1. lithium thioantimonate (Li3SbS4) in I-42m: r²SCANh V/N 21.7 Å³ per atom
2. BaSrZrO4 in I4mm: r²SCAN V/N 16.2 Å³ per atom
3. Cu3Mn4F14 in P3: r²SCAN V/N 12.2 Å³ per atom
4. SrMn2P2 in P-3m1: PBE V/N 19.8 Å³ per atom
5. Li2ThN2 in P-3m1: r²SCAN V/N 13.0 Å³ per atom [measured: Li2ThN2 (P-3): volume = 13.11 Å³/atom (diffraction)]
6. RbInSn2Te6 in P1: r²SCAN V/N 40.8 Å³ per atom
7. Fe13Mo3O24 in P-3m1: r²SCAN+U V/N 11.2 Å³ per atom
8. RbCoO2 in P4/nmm: r²SCAN+U V/N 15.4 Å³ per atom